Calculated properties

| crystal | symmetry | case | functional | remark | result | observed |
|---|---|---|---|---|---|---|
| Si-C bond-breaking step in wet etching of low-k SiCOH (modeled by the Si(OSiH3)3-CH3 cluster) by HF in water | - | microsolvated by 3 additional H2O, c(etchant) = 1 mol/L, direct path without an adduct | ωB97M-V/C-PCM//B3LYP-D4 | this method missed its lab check; the change with temperature is unreliable | log10 of the Eyring rate constant per bond (s⁻¹) at 80 °C and 1 M etchant -15.7 | - |
| B1 Ni3 | Pnma | - | rev-vdW-DF2 | - | volume 9.3 A^3/atom | volume 9.48 Å³/atom (293 K, diffraction) |
| wurtzite-structure AlN containing 8.33 at.% zinc and 8.33 at.% zirconium relative to total cations | - | (0001) film, +2% biaxial strain, one Al40Zn4Zr4N48 SQS | DFT-PBEsol | not checked against measurements | a-axis lattice parameter 3.235 angstrom; c lattice parameter 4.932 angstrom | - |
| breaking of the Si-O bond in a cluster model of SiO2, Si(OSiH3)(OH)2-OSiH3, on reaction with HF in the aqueous phase | - | 1 further explicit water, etchant at 1 mol/L, an alternative to the lowest path found, associative path | LC-ωPBE-D3(BJ)/SMD//B3LYP-D4 | this method missed its lab check | Δ‡G at 25 °C (greatest increase from the reactants or any preceding local minimum) 87.4 kJ/mol | - |
| amorphous oxide of In and Zn in the atomic ratio 1:5 | - | Zn atom (with a share of the trapped electrons; neighbours O at 1.90 and 2.08 Å; nearest metal Zn at 2.73 Å; 2.59 Å from the defect) at an O vacancy holding one H (charge -1; as H on metal; the missing O was bonded to 4 Zn; nearest metals Zn at 1.8 Å, Zn at 1.9 Å, Zn at 2.4 Å, Zn at 2.6 Å and Zn at 3.2 Å) | DFT (r2SCAN) | a learned potential made the glass; it may ionize in a larger cell; metals trap two of the electrons, and in HSE06 such forms are almost never as stable as charge +1 | number of s electrons gained within the atom's sphere on introducing the defect 0.17 | - |
| substitutional N on the O site in amorphous In-Ga-O (In:Ga = 3:1) | - | 3-fold O site, pre-defect distances 1.81/1.99 Å to Ga and 2.10 Å to In | hybrid DFT (HSE06) | a learned potential made the glass; not checked against measurements, and a related check on crystals missed; the RPA puts such levels lower in energy; one site in one model; includes a lasting rearrangement of the glass | (+/-) level's depth below the conduction band minimum 0.31 eV | - |
| amorphous HfO2 with 6.7 OH per nm² | - | reaction [C2F3O2]* + HfCp(NMe2)3 → NMe2* + [C2F3O2]Hf(C5H5)(NMe2)2* (HfCp(NMe2)3 = (cyclopentadienyl)tris(dimethylamido)hafnium) at a full inhibitor layer of CF3COOH (bound by CF3COOH + OH* → C2O2F3* + H2O; 4.2 per nm²), 1.19 nm² cell, gas at 10 Pa | transition-state theory on r2SCAN+rVV10 | not checked against measurements; an unconfirmed saddle; one patch of a glass that a learned potential made; the product can fall back, so it assumes a further step that takes 1 s; with estimated vibrations | log10 of net reaction events per site per second at 150 °C, disregarding competing reactions -15.1; log10 of net reaction events per site per second at 250 °C, disregarding competing reactions -15.6; log10 of net reaction events per site per second at 350 °C, disregarding competing reactions -15.9 | - |
| wurtzite GaN | P63mc | Mn on Ga's site next to a vacancy of Ga, net spin 4 μB at charge +1 and 5 μB at charge 0 | HISS | a lower electronic state was found; the spin is unsure; such values missed their lab check | lattice relaxation energy in charge state +1, starting from the relaxed structure of charge state 0 0.63 eV; electron–phonon coupling strength (Huang–Rhys factor) in charge state +1, from the geometry of charge state 0 11; ħω_eff, charge state q = +1, along the +1/0 configuration coordinate 51 meV; lattice relaxation energy in charge state 0, starting from the relaxed structure of charge state +1 0.91 eV; electron–phonon coupling strength (Huang–Rhys factor) in charge state 0, from the geometry of charge state +1 17; ħω_eff, charge state q = 0, along the +1/0 configuration coordinate 51 meV | - |
| gaseous GaMe(NCO) | - | name: (isocyanato)(methyl)gallium | ωB97X-D3(BJ) | - | energy of zero-point vibrations 1.323 eV; lowest harmonic frequency 56 cm^-1; highest ν_harm 3189 cm^-1 | - |
| Al(OAc)2⁺ + OAc + 2e⁻ channel in electron ionization of gas-phase Al(OAc)3 | - | - | r2SCAN-D4//ωB97X-D3(BJ) | not checked against measurements | thermochemical threshold E_th(0 K) 11.13 eV | - |
| layered hexagonal (held flat) GaN with Mg on 8.33% of the cation sites and Hf on 8.33% of the cation sites | - | stress-free, one quasi-random Ga40Mg4Hf4N48 cell | r2SCAN+rVV10 | - | volume per cation 22.73 Å3; ratio of the c to the a lattice parameter 1.382 | - |
| diamond (C) | - | C–Mg complex (C_i–Mg_C), charge -2, atom: C with 4 C at 1.33 to 1.52 Å, part of the defect | HSE06 ΔSCF on r2SCAN geometries | such values missed their lab check | C 1s core-level binding energy shift from the defect-free crystal -2.79 eV | - |
| V_O defect in amorphous In-Ga-Zn oxide, In/Ga/Zn = 1/4/1 | - | independent structural model 1 with 174 atoms | HSE06 (relaxed in HSE06) + transition-state theory with r2SCAN prefactors | a learned potential made the glass; not checked against measurements; corrected for the glass's own relaxation; a lower path may be missing | activation energy of diffusion for the defect in the +2 charge state, 100–400 °C 2.24 eV; log₁₀(D₀ / cm² s⁻¹) for charge state +2, 100–400 °C -3.0 | - |
| Al3 Zr1 | I4/mmm | Zr vacancy (VZr), Al3Zr-type structure | DFT (r2SCAN) | not checked against measurements | saddle-point volume minus initial-state volume for a basal-plane jump 2.6 Å3; effective attempt frequency from the Vineyard formula, within the basal plane 330 THz; modulus of the saddle-point imaginary phonon frequency for migration perpendicular to the c axis 2.8 THz | - |
| elementary step CH2CHCCH* + * → CH2CHCC* + H* on Al3Ta(110) with Al termination | - | - | optB88-vdW//rev-vdW-DF2 | the same calculation in rev-vdW-DF2 missed its lab check | transition-state energy relative to the adsorbed reactant 1.24 eV; E_TS − E(gas-phase reactant) -0.87 eV | - |
| SiOCH model surface of methylated a-SiO2 (2.8 Si-CH3/nm², 1.4 OH/nm²) | - | reaction O-H* + Ru(dmpd)2 → O-Ru(dmpd)* + Hdmpd (Ru(dmpd)2 = bis(2,4-dimethylpentadienyl)ruthenium), lateral cell area 1.45 nm², under 10 Pa of gas | transition-state theory on ωB97M-V//r2SCAN+rVV10 | r2SCAN+rVV10 missed its lab check on sticking probabilities; one patch of a glass that a learned potential made; the saddle may be that of another motion; the slab may have a lower form | log10 of net reaction events per site per second at 150 °C, disregarding competing reactions -6.3; log10 of net reaction events per site per second at 250 °C, disregarding competing reactions -5.2; log10 of net reaction events per site per second at 350 °C, disregarding competing reactions -4.5; log10 of net reaction events per site per second at 450 °C, disregarding competing reactions -3.9 | - |
| underdense amorphous InGaZnO4 of density 4.75 g/cm³ | - | Zn atom (bonded to 4 O; to 3 O without the defect; 2.45 Å from the defect) at interstitial H (charge -1; as a hydroxyl; nearest metals Zn at 2.4 Å, In at 2.7 Å, Ga at 3.0 Å, Zn at 3.4 Å and Zn at 4.0 Å) | LAK on r2SCAN geometries | such values missed their lab check; a learned potential made the glass; metals trap two of the electrons, and in HSE06 such forms are almost never as stable as charge +1; includes a lasting rearrangement of the glass | C_Q(⁶⁷Zn) 46.6 MHz | - |
| Ti on Mo's site beside O on S's site in free-standing monolayer 2H-MoS2 | - | - | hybrid DFT (HSE06) | such sites, shapes and spins missed their lab check | M_tot (spin only, q = +1) 1 Bohr magnetons; nearest-neighbor Ti–O distance in charge state +1 1.93 angstrom; Bader net charge on titanium in charge state +1 1.83 e; nearest-neighbor O–Ti distance in charge state +1 1.93 angstrom; Bader net charge on oxygen in charge state +1 -1.13 e; nearest-neighbor Ti–O distance in charge state 0 1.95 angstrom | - |
| diamond cubic Si | Fd-3m | C–Pt complex (C_i–Pt_Si), charge +1, Cs symmetry, local vibrational mode: the highest of 2 | HSE06 at r2SCAN's lattice | - | harmonic frequency calculated in the 64-atom host supercell with one k-point 1014 cm^-1 | - |
| gaseous Si(iBu)Cl3 | - | name: trichloro(isobutyl)silane | B2GP-PLYP-D3(BJ)//ωB97X-D3(BJ) | not checked against measurements | IE_v 10.76 eV; adiabatic IE 9.90 eV; vertical electron detachment energy of the anion 2.47 eV | - |
| hydroxylated α-Al2O3(0001), with 15.3 bridging OH per nm² | - | reaction O-H* + O-WF5* → (O)2WF4* + HF (later ligand exchange; following O-H* + WF6 → O-WF5* + HF; the grafted W is bonded to one O of the surface), 1.37 nm² cell | HSE06-D3(BJ)//r2SCAN+rVV10 | not checked against measurements | E_rxn to fully separated products 0.35 eV; reaction energy to the adsorbed products, before desorption -0.37 eV; energy required to desorb the gaseous product 0.72 eV | - |
| wurtzite ZnO | - | O interstitial (O_i), charge +1, spin 1/2, about C1 symmetry, nucleus: O with 4 Zn at 1.93 to 1.99 Å, 2.7 Å from the atom with the most spin | r2SCAN on HSE06 geometries | - | ¹⁷O C_Q -1.13 MHz; ∫(ρ↑ − ρ↓) dV over the atom's Voronoi cell 0.021 electrons | - |
| unmodified nickel (111) | - | ordered monolayer of the thiol C2H6S (R-SH → RS* + ½ H2, R = ethyl) | BEEF-vdW on rev-vdW-DF2 geometries | this kind of calculation missed its lab check | surface coverage that minimizes the energy per molecule (out of 3.85, 4.81 and 5.5) 5.50 molecules/nm² | - |
| amorphous indium gallium zinc oxide with an atomic ratio of In:Ga:Zn = 10:1:1 | - | O atom (bonded to 3 In and 1 Ga; 2.65 Å from the defect) at an O vacancy (charge 0; the missing O was bonded to 3 In; nearest metals In at 1.3 Å, In at 1.9 Å, In at 2.5 Å, In at 3.6 Å and In at 3.6 Å) | HSE06 on r2SCAN geometries | such values missed their lab check; a learned potential made the glass; includes a lasting rearrangement of the glass | ¹⁷O QCC (C_Q) 2.69 MHz | - |
| SiOCN (amorphous, 11 at% H, model formula Si40O40N18C10H14) | - | reaction Si-N + H2O → Si-OH + H-N of one molecule with one Si-N bond, one site selected as typical, initial bond length 1.76 Å, attacked Si linked to 2 O and 2 N, leaving-group N to 3 Si at 119° and 124° to the bond being broken | rev-vdW-DF2 on r2SCAN+rVV10 geometries | barely checked against measurements; the glass is a bond-switching model; probably about 0.2 eV too low, to judge by coupled cluster on molecules | energy barrier relative to the most stable pre-reaction complex at the bond 1.98 eV | - |
| dissociation of adsorbed Al(C2H5)3Cl into adsorbed Al(C2H5)3 and an adsorbed Cl atom on Al-terminated γ-TiAl(110) | - | - | rev-vdW-DF2 | this method puts whole depositions too far uphill | ΔE_r (each adsorbed species calculated separately) -0.02 eV | - |
| a Si dangling bond (backed by three C) near the interface of SiO2 on the polar faces of 4H-SiC (model 3) | - | 0.6 Å into the 4H-SiC from interface 1, the Si face, (0001), of 4H-SiC against SiO2, total charge +1, reaction: Si-H + H on an anion → bare Si + H2 | hybrid DFT (HSE06) | one path at one site in one model; this method missed its lab check | activation energy of the reverse reaction 0.45 eV | - |
| gas-phase dissociation ZnEt(NEtMe)⁺ → ZnEt + NEtMe⁺ (rearranged) | - | - | ωB97M-V//ωB97X-D3(BJ) | not checked against measurements | energy of dissociation at 0 K 0.94 eV | - |
| YAG (Y3Al5O12) | Ia-3d | Ru on Al's site, on the 16a site with 6 O neighbours at a mean 1.92 Å, with the pure elements as reservoirs | hybrid DFT (HSE06) | a hybrid suits this metal reservoir poorly; not checked against measurements | defect formation energy with E_F halfway between the VBM and CBM 5.98 eV; most stable charge state with the Fermi level at midgap 0.00 e; formation energy E_f of the defect with charge +2 for a Fermi level at the top of the valence band 1.40 eV; formation energy E_f of the defect with charge +1 for a Fermi level at the top of the valence band 3.02 eV; formation energy E_f of the defect with charge 0 for a Fermi level at the top of the valence band 5.98 eV; formation energy E_f of the defect with charge -1 for a Fermi level at the top of the valence band 10.36 eV | - |
| originally bare (010) face of alpha-MoO3 after uptake of 7.0 HF molecules per square nanometer | - | 1.29 nm² supercell | r2SCAN+rVV10 | a rebuilt layer, which a real surface needn't reach; the slab may be too thin | pre-modification mean Bader charge of surface Mo that becomes bonded to 1 added F 2.80 e; mean net atomic charge (Bader) after modification, surface Mo with 1 added F neighbors 2.89 e; average backbond length to O before the modification for surface Mo bound to 1 of the added F (intact backbonds only) 1.952 angstrom; mean bond distance from surface Mo carrying 1 added F to its back-bonded O neighbours, intact bonds, after modification 1.900 angstrom | - |
| β-Si3N4 | P63/m | Mg on Si's site next to a vacancy of N, charge 0, spin 1/2, on the N site with 3 Si at a mean 1.73 Å, about Cs symmetry, nucleus: N with 3 Si at 1.69 to 1.76 Å, 1.69 Å from the atom with the most spin, mean of 2 alike | r2SCAN on HSE06 geometries | this charge is never the stable one | ¹⁴N nuclear quadrupole coupling constant -2.22 MHz; ∫(ρ↑ − ρ↓) dV over the atom's Voronoi cell 0.027 electrons | - |
| gaseous AlH(NMe3) | - | name: hydrido(trimethylamine)aluminium | binary-encounter-Bethe (BEB) theory on Hartree-Fock orbitals with an ωB97M-V threshold | not checked against measurements | total ionization cross section at an incident electron energy of 8 eV 0.988 Å²; total ionization cross section at an incident electron energy of 10 eV 2.22 Å²; total ionization cross section at an incident electron energy of 12 eV 3.26 Å²; total ionization cross section at an incident electron energy of 15 eV 4.74 Å²; total ionization cross section at an incident electron energy of 20 eV 7.63 Å²; total ionization cross section at an incident electron energy of 30 eV 11.7 Å² | - |